Simulation summary

[PBEsol] Mn3Al2B2 in Cmmm, ferromagnetic (100) planes stacked antiferromagnetically: total magnetic moment per atom = 0.00 μ_B/atom
[r2SCAN] MnSeO4 in Cmcm, -0.75% (001) biaxial strain: total magnetic moment per atom = 0.83 μ_B/atom
[AM05] V4Pd3Pt in Fmm2, on the lattice of Ti4Pd3Pt: total magnetic moment per atom = 0.22 μ_B/atom
[MS2] NiGe3S4 in Pmmm: total magnetic moment per atom = 0.22 μ_B/atom
[HSE06] wolframite-type MnMoO4 in P2/c, -2.25% biaxial strain in the (001) plane: total magnetic moment per atom = 0.83 μ_B/atom
[HSE06] Fe2Pt3Pd7 in C2/m: total magnetic moment per atom = 0.90 μ_B/atom
[N12] ErNiSb in F-43m, on the lattice of ErNiBi: total magnetic moment per atom = 0.90 μ_B/atom
[HLE17] MgCdCoAs2O8 in P1, +1.6% (001) biaxial strain: total magnetic moment per atom = 0.23 μ_B/atom
[rSCAN] Nb2CrB6 in P6/mmm, in the unit cell of V2CrB6: total magnetic moment per atom = 0.22 μ_B/atom
[TM] MoFe4Au in F-43m, biaxially strained by +2% in the (001) plane, cell otherwise fixed (remark: doubtful): total magnetic moment per atom = 1.13 μ_B/atom
[r2SCAN] RbK2FeF6 in P2_1/c: total magnetic moment per atom = 0.50 μ_B/atom
[PBEsol] L10 CoPt: total magnetic moment per atom = 1.10 μ_B/atom [experiment: net moment 1.2 μB/atom]
[LDA] MnZn in P4/mmm: total magnetic moment per atom = 1.52 μ_B/atom
[HSE06] AgNi3Cu2 in P-3m1: total magnetic moment per atom = 0.45 μ_B/atom
[PBEsol] Ce2Pt4ZnSn3 in P-4m2, -1.5% (110) biaxial strain: total magnetic moment per atom = 0.17 μ_B/atom
[GAM] Mg2MnWO6 in P2_1/c, ferromagnetic (001) planes stacked antiferromagnetically: total magnetic moment per atom = 0.00 μ_B/atom
[HSE06] RuCo2IrRh2Al6 in Pmm2, Pmm2 configuration, 17% heteroatomic pairs: total magnetic moment per atom = 0.11 μ_B/atom
[r2SCAN] WMnGaC in P-6m2: total magnetic moment per atom = 0.58 μ_B/atom
[PBEsol] MoMnAs in P4/nmm, +3% uniaxial strain along [100]: total magnetic moment per atom = 0.00 μ_B/atom
[rev-vdW-DF2] HfVPt2S8 in P2/m: total magnetic moment per atom = 0.09 μ_B/atom
[HSE06] Y5Mo2O12 in C2/m: total magnetic moment per atom = 0.05 μ_B/atom
[LDA] Cr4AgHgSe8 in F-43m: total magnetic moment per atom = 0.79 μ_B/atom
[r2SCAN] MnCu4ZnInGa in P4/mmm: total magnetic moment per atom = 0.48 μ_B/atom
[PBEsol] PtCu5Co4 in P3m1: total magnetic moment per atom = 0.64 μ_B/atom